Simulation summary

Task: estimate the TM result for tetragonal LaYV2O8 (lanthanum yttrium vanadium oxide) (I-4m2) (under 12 GPa).
Answer: volume 13.2 Å³/atom

Q: What does MACE-MPA-0+D3(BJ) (machine-learned potential) give for trigonal Sn3GeS2Se6 (P3m1) (-1.6% isotropic strain within the (0001) plane)?
A: The volume is 23.4 Å³/atom.

Q: What does r2SCAN+SOC give for tetragonal ZrV2 intermetallic (I4/mmm)?
A: The volume is 16.6 Å³/atom.
Measurements on ZrV2 (Fd-3m) find a volume of 17.23 Å³/atom (diffraction).

Q: What does DFT (PBEsol) give for orthorhombic In4AlN4As (Imm2)?
A: The volume is 16.5 Å³/atom.

Task: estimate the DFT (LDA) result for Heusler Co2MnGa (Fm-3m).
Answer: volume 10.8 Å³/atom

Q: What does DFT (r2SCAN) give for rhombohedral Mo3C2P (R32)?
A: The volume is 11.8 Å³/atom.

Task: estimate the PET-OMat-S (machine-learned potential) result for trigonal Cd2LaS3 (cadmium lanthanum sulfide) (P-3m1) (remark: doubtful: it relaxed to a cell whose proportions differ from the given one's by over 8%).
Answer: volume 24.6 Å³/atom

Q: What does HSEsol+SOC give for Ga2AlInAs3Sb (Cm)?
A: The volume is 25.0 Å³/atom.

Q: What does hybrid DFT (HSE06) give for trigonal RbCaSbBr6 (P312)?
A: The volume is 40.5 Å³/atom.

Q: What does DFT (r2SCAN) give for orthorhombic In2Ga3AlP6 (indium gallium aluminum phosphide) (Pmm2)?
A: The volume is 22.0 Å³/atom.

Task: estimate the DFT (PBEsol) result for monoclinic Pb2Sn2HgS5 (lead tin mercury sulfide) (Cm).
Answer: volume 24.5 Å³/atom

Task: estimate the r2SCAN+D3(BJ) result for BaMgZnGa2 (I-4m2) (+2% uniaxial strain along [110]).
Answer: volume 23.4 Å³/atom

Task: estimate the DFT (r2SCAN) result for monoclinic Cd3ZnS3Se (Pm).
Answer: volume 24.6 Å³/atom

Task: estimate the DFT (PBEsol) result for Z-phase TaCrN (P4/nmm).
Answer: volume 10.9 Å³/atom

Q: What does DFT (r2SCAN) give for tetragonal BaAg2Br8 (barium silver bromide) (I422) (+1% [110] uniaxial strain) (remark: doubtful: it relaxed to a cell whose proportions differ from the given one's by over 8%)?
A: The volume is 34.0 Å³/atom.

Q: What does hybrid DFT (HSE06) give for rhombohedral Mg3Cu2Se5 (magnesium copper selenide) (R-3m)?
A: The volume is 19.1 Å³/atom.

Q: What does DFT (LDA) give for HfAlC2 (P4/mmm)?
A: The volume is 11.0 Å³/atom.

Task: estimate the r2SCAN+SOC result for CaTi2Ir2 (I4/mmm).
Answer: volume 19.3 Å³/atom

Task: estimate the rMS-RPBEl result for tetragonal LaRhSn3 intermetallic (I4mm).
Answer: volume 25.0 Å³/atom

Task: estimate the DFT (PBEsol) result for rhombohedral CaPdCu2 intermetallic (R3m).
Answer: volume 18.2 Å³/atom

Task: estimate the PBEsol+SOC result for cubic ZrRhP (zirconium rhodium phosphide) (F-43m).
Answer: volume 17.3 Å³/atom

Q: What does HISS give for cubic Rb2CaMgF6 (rubidium calcium magnesium fluoride) (Fm-3m) (under 3 GPa)?
A: The volume is 14.7 Å³/atom.

Task: estimate the DFT (r2SCAN) result for fcc Pd.
Answer: volume 14.9 Å³/atom
In experiments on it, the volume is 14.75 Å³/atom (diffraction).

Task: estimate the SCAN+rVV10 result for perovskite Ti3AlC.
Answer: volume 14.4 Å³/atom